First-principles data

DFT-r2SCAN run on orthorhombic LaGeH(001) surface in Cmcm finished: workfunction = 3.08 eV
DFT-HSE06 run on orthorhombic P₄ON₆ in Pnnm finished: calculated E_g (direct) = 6.34 eV
vdW-DF-cx run on alpha-mercury finished: magnetization M = 0.00 Bohr magnetons per atom
DFT-r2SCAN run on Ca2AsI in R-3m finished: a-axis lattice thermal conductivity at 300 K (r2SCAN, phonon BTE) = 2.57 W/(m·K), lattice thermal conductivity along the b axis at 300 K (BTE, r2SCAN) = 2.57 W/(m·K), r2SCAN BTE lattice thermal conductivity along c at 300 K = 1.30 W/(m·K), Λ_50 at 300 K (phonon BTE, r2SCAN) = 8.3 nm, r2SCAN-BTE orientationally averaged lattice thermal conductivity at 300 K in the isotopically pure limit = 2.16 W/(m·K), four-phonon scattering fraction for heat-carrying modes at 300 K from the Boltzmann transport equation with r2SCAN = 15.7 %
r2SCAN+U run on monoclinic CaMn₂O₄ in P2₁/c finished: ΔE_f = -2.40 eV/atom
r2SCAN+U run on Y2MoO5 in Pnma (remark: the magnetic order is undecided) finished: magnetization M = 0.25 Bohr magnetons per atom
Slack's formula on r2SCAN+rVV10's elastic constants run on Ca4TeSe3 in R3m finished: lattice thermal conductivity at 300 K from the Slack model = 0.1 W/(m·K)
DFT-r2SCAN run on 3C-germanium carbide finished: fraction of the positive contribution to thermal expansion canceled by modes with negative Grüneisen parameters at 300 K (r2SCAN) = 0.00 %, fully quasi-harmonic mean linear thermal expansivity at T = 300 K computed with r2SCAN = 3.6 10⁻⁶/K
DFT-r2SCAN run on hexagonal CaIn₂ in P6₃/mmc finished: r2SCAN square-wire resistivity ρ (w = 8 nm, T = 300 K, any SOC correction included) = 85.0 uOhm cm, τ_Drude (300 K, r2SCAN, SOC-corrected where applicable) = 38.9 fs, r2SCAN Ziman electron-phonon resistivity at 77 K, SOC-corrected where applicable = 5.90 uOhm cm, Drude plasma energy at the r2SCAN level, with any correction for the spin-orbit interaction = 2.02 eV, temperature coefficient of the phonon-limited resistivity at 300 K (r2SCAN, with any spin-orbit correction) = 0.349 % per K, ratio of the largest to the smallest principal resistivity = 2.21
DFT-r2SCAN run on rhombohedral barium orthovanadate in R3̄m finished: incompressibility = 79 GPa
r2SCAN+rVV10 run on pre-perovskite lead titanate in I4/m finished: D_calc = 6.98 g/cc, E_hull (compound itself excluded from the hull) = 21 meV per atom, cohesion energy = 5.89 eV/atom; vs measured: PbTiO3 (macedonite, tetragonal, P4mm): density = 7.82 g/cm³ (natural mineral)
Boltzmann equation in r2SCAN, with Cd's mass set to 65.4 run on tetragonal ordered Mg₀.₅Hg₀.₂₅Cd₀.₂₅S in I4̄2m, temperature: 300, mass of: Cd, mass: 65.4 finished: average lattice thermal conductivity at 300 K (BTE, r2SCAN) with the atomic mass of one element changed = 3.56 W/(m·K), largest principal value of the r2SCAN BTE lattice thermal conductivity tensor at 300 K with the mass of one element artificially altered = 4.26 W/(m·K), κ_lat along the lowest-conductivity axis (T = 300 K, BTE, r²SCAN, mass of one atomic species changed) = 2.17 W/(m·K), ratio of κ_ph along the most conductive direction to that along the least conductive at 300 K with one element assigned a different mass (Boltzmann transport, r²SCAN meta-GGA) = 1.96, direction-averaged κ_L at 300 K without isotope scattering (r2SCAN phonon BTE, modified atomic mass for one element) = 3.61 W/(m·K), average phonon linewidth-to-frequency ratio at 300 K from the r2SCAN Boltzmann transport equation with the mass of one element modified = 2.30 %
PBE0 run on orthorhombic Zn₂AlO₂N in Cmc2₁ finished: E_g^PBE0 = 4.01 eV
a model fitted to full electron-phonon transport (PBEsol, on bands fitted to HSE06's) run on tetragonal Cu₂GaBS₄ in I4̄ finished: maximum n-type power factor (direction-averaged, from a model fitted to full matrix elements) = 14 μW/(cm K²)
a fit to the RPA's screening (on r2SCAN's bands) run on rhombohedral ZnPtF₆ in R3̄ finished: inverse screening length μ = 1.40 Å⁻¹
G0W0 from r2SCAN run on orthorhombic Ba₂Si₃ in Cmcm finished: G0W0 electron lifetime at 2 eV = 4.3 fs, G0W0 electron inelastic mean free path at 2 eV = 2.3 nm, G0W0 electron inelastic mean free path at 5 eV = 0.76 nm, hot-hole lifetime at 2 eV (G0W0) = 6.3 fs, inelastic mean free path (IMFP) of 2 eV holes from G₀W₀ = 1.6 nm
HSE06+D3 run on rhombohedral antimony telluride in R3̄m, temperature: 300 finished: κ_L,c (300 K, BTE, HSE06) = 1.34 W/(m·K); vs measured: thermal conductivity = 1.6 W/(m K) (single crystal, 2.1e+20 carriers per cm³, along c, 300 K, p-type)
DFT-r2SCAN run on tetragonal Ta₂Cu in I4/mmm finished: magnetization M = 0.00 Bohr magnetons per atom
DFT-HSE06 run on monoclinic SnSe₃ in P2₁/m finished: calculated band gap E_g = 0.00 eV
DFT-r2SCAN run on BaHgS2 in Pmc21 finished: a-axis lattice thermal conductivity at 300 K (r2SCAN, phonon BTE) = 1.26 W/(m·K), lattice thermal conductivity along the b axis at 300 K (BTE, r2SCAN) = 0.72 W/(m·K), r2SCAN BTE lattice thermal conductivity along c at 300 K = 0.90 W/(m·K), Λ_50 at 300 K (phonon BTE, r2SCAN) = 10.7 nm, r2SCAN-BTE orientationally averaged lattice thermal conductivity at 300 K in the isotopically pure limit = 0.97 W/(m·K), four-phonon scattering fraction for heat-carrying modes at 300 K from the Boltzmann transport equation with r2SCAN = 12.9 %
Boltzmann equation in the hybrid HSE06 run on monoclinic AgCd₂InS₄ in Cm finished: κ_C/(κ_P + κ_C) at 300 K (phonon BTE, HSE06) = 4.21 %, κ_L,max/κ_L,min at 300 K (HSE06, BTE) = 1.36, lattice thermal conductivity along the least conductive direction at 300 K (BTE, HSE06) = 1.95 W/(m·K), mean phonon Γ/ω (HSE06, 300 K) = 2.4 %, orientationally averaged κ_ph at T = 300 K from the BTE with HSE06 force constants = 2.22 W/(m·K)
DFT-HSE06 run on monoclinic BaCrF₇ in P2₁/c finished: calculated band gap E_g = 2.10 eV
DFT-r2SCAN run on η-Hf₃N₂ in R3̄m finished: electrical resistivity due to phonon scattering at 300 K in the direction of highest conductivity, calculated with r²SCAN = 20.52 uOhm cm
Boltzmann equation in the hybrid HSE06 run on monoclinic EuGd₂Te₄ in P2/m (remark: without scattering by spins) finished: lattice thermal conductivity anisotropy κ_max/κ_min at 300 K (HSE06) = 1.74, smallest eigenvalue of the HSE06 κ_l tensor at 300 K = 1.72 W/(m·K), orientationally averaged κ_ph at T = 300 K from the BTE with HSE06 force constants = 2.47 W/(m·K)
DFT-r2SCAN run on monoclinic ZrNbC₂ in C2/m finished: mean atomic volume = 12.1 A^3/atom
DFT-r2SCAN run on trigonal palladium ditelluride in P3̄m1 finished: mean atomic volume = 25.1 A^3/atom; vs measured: volume = 23.90 Å³/atom (113 K, diffraction)
r2SCANh run on trigonal Sc₂In₄O₉ in P3̄c1 finished: ΔE_f = -2.50 eV/atom
r2SCAN+rVV10 run on tetragonal Tl₄PbSe₃ in I4/mcm finished: incompressibility = 39 GPa
DFT-r2SCAN run on tetragonal Er₂CuCd in P4/mmm finished: lowest principal value of ρ_e-ph at 300 K from r2SCAN with any correction for spin-orbit interaction = 29.35 uOhm cm
DFT-HSE06 run on monoclinic Ca₆SeS₅ in C2/m finished: mean atomic volume = 23.6 A^3/atom
r2SCAN+rVV10 run on monoclinic CoSeO₄·H₂O in C2/c finished: magnetization M = 0.00 Bohr magnetons per atom
phonons alone in r2SCAN, at 300 K run on trigonal Hf₆ON₂ in P3̄1m finished: electronic mean free path ℓ at T = 300 K calculated with r²SCAN = 4.7 nm